When Ca4Mg2Te5S in C2/m is calculated with HSE (remark: doubtful: the cell and its end members may not have kept one structure), the Ca$_{2}$MgS$_{3}$–Ca$_{2}$MgTe$_{3}$ mixing energy (Immm endmembers as reference) is 30.14 meV atom⁻¹.
When PdAu$_{2}$AgIn in P3m1 is calculated with r²SCAN+rVV10, the N(E) within ~0.2 eV of E$_{F}$ is 0.328 states/eV per atom.
When GaAl$_{2}$As$_{3}$ in I-4m2 (uniaxial [001] strain of +2%) is calculated with GGA-PBEsol, the theoretical lowest direct bandgap is 1.166 eV.
When TaNiGe in P-62m is calculated with GGA-PBEsol, the volume per atom is 14 A^3/atom.
When MnSi$_{2}$ in P6$_{4}$22 is calculated with LDA, the N(E) within ~0.2 eV of E$_{F}$ is 0.622 states/eV per atom, the spin polarisation in the vicinity of the Fermi level is 10.74 % and the maximum site-projected spin moment is 0.954 μB.
We ran GGA-PBEsol on ordered Hf$_{0.5}$Zr$_{0.5}$PtGa$_{2}$ in Amm2 (pressurized to 16 GPa) and found that its theoretical E$_{gap}$ is 0.0 eV.
We ran HSE on ordered AlP$_{0.4}$Sb$_{0.4}$As$_{0.2}$ in P1 and found that its theoretical E$_{gap}$ is 1.8 eV.
When NaIrS$_{2}$ in R3m is calculated with GGA-PBEsol (remark: doubtful), the ε$_{∞}$ (isotropic average) is 10.13 and the polarization-averaged long-wavelength refractive index is 3.183.
We ran HSE on K$_{4}$NiP$_{2}$S$_{8}$ in P-1 and found that its lowest Γ-point phonon frequency excluding acoustic modes (imaginary reported as negative) is 37.48 cm⁻¹.
We ran optPBE-vdW on ordered In$_{0.5}$Ga$_{0.5}$P$_{0.25}$As$_{0.75}$ in R3m ((10-10) in-plane biaxial strain of +3%) (remark: without LO-TO splitting) and found that its highest-frequency Γ mode without LO–TO splitting is 285 cm⁻¹.
When Ta3MoCo2 in Fmm2 is calculated with EAM (force field), the volume per atom is 15 A^3/atom.
We ran HSE on CaAl$_{2}$S$_{4}$ in I422 and found that its theoretical lowest direct bandgap is 4.788 eV. Experiment gives CaAl2S4 (Fddd) a band gap of 4.83 eV (single crystal, 13 K, optical absorption).
When ordered In$_{0.25}$Al$_{0.75}$P in Pm is calculated with GLLB-SC, the electron effective mass is 0.33 m0.
When VTaGe$_{4}$ in C2/m (pressurized to 10 GPa) is calculated with HSE, the volume per atom is 14 A^3/atom.
We ran GGA-PBEsol on ordered VSi$_{0.75}$Ge$_{0.25}$ in R3 and found that its N(E) within ~0.4 eV of E$_{F}$ is 0.608 states/eV per atom, its isotropic shear modulus μ (Hill approximation) is 91.12 GPa, its isotropic Young's modulus in the Voigt–Reuss–Hill (VRH) scheme is 235.1 GPa, its maximum zone-centre vibrational frequency of the computational cell is 461.9 cm⁻¹, its VGe–VSi mixing energy (P213 endmembers as reference) is 7.191 meV atom⁻¹ and its Poisson's ratio (Voigt–Reuss–Hill average) is 0.290.
We ran GGA-PBEsol on Mg2YSi2 in I4/mmm and found that its N(E) within ~0.2 eV of E$_{F}$ is 0.404 states/eV per atom, its free-carrier plasma energy averaged over all directions is 4.941 eV, its ω$_{p}$ (basal plane) is 4.418 eV, its intraband plasma energy for polarisation parallel to the c axis is 5.849 eV, its ρ$_{0λ}$ averaged over transport directions is 14.69 10⁻¹⁶ Ω m² and its bulk resistivity × MFP, basal plane is 18.03 10⁻¹⁶ Ω m².
We ran TASK on CsRbKP in F-43m and found that its theoretical E$_{gap}$ is 2.9 eV.
When YScV$_{2}$O$_{8}$ in I-4 is calculated with LDA, the ScVO$_{4}$–YVO$_{4}$ mixing energy (I41/a endmembers as reference) is 11.77 meV atom⁻¹.
When Li2MgSnTe4 in P2/m is calculated with PET-OMat-S (machine-learned potential), the lowest Γ-point phonon frequency excluding acoustic modes (imaginary reported as negative) is 33.99 cm⁻¹.
When Hf$_{2}$TiS$_{2}$Se$_{4}$ in P-3m1 is calculated with HSE12s, the theoretical lowest direct bandgap is 0.621 eV.
When 10H-ZnS in P6$_{3}$mc is calculated with r²SCAN, the volume per atom is 20 A^3/atom. As measured, it has a volume of 19.76 Å³/atom (10-layer polytype, diffraction).
When CsLaSeTe in R3m is calculated with PET-OMAD-S (machine-learned potential), the isotropic shear modulus μ (Hill approximation) is 13.51 GPa, the isotropic Young's modulus in the Voigt–Reuss–Hill (VRH) scheme is 35.08 GPa, the elastic stiffness c11 is 46.45 GPa, the elastic stiffness c12 is 19.45 GPa, the elastic stiffness c13 is 19.51 GPa and the elastic stiffness c33 is 51.68 GPa.
When Sc$_{2}$MnIr$_{2}$Sn in P-3m1 is calculated with GGA-PBEsol, the compression modulus is 138 GPa.
We ran GGA-PBEsol on CsRbCaBrI$_{3}$ in Imm2 (at the lattice parameters of CsRbCaClI$_{3}$) and found that its theoretical E$_{gap}$ is 3.9 eV.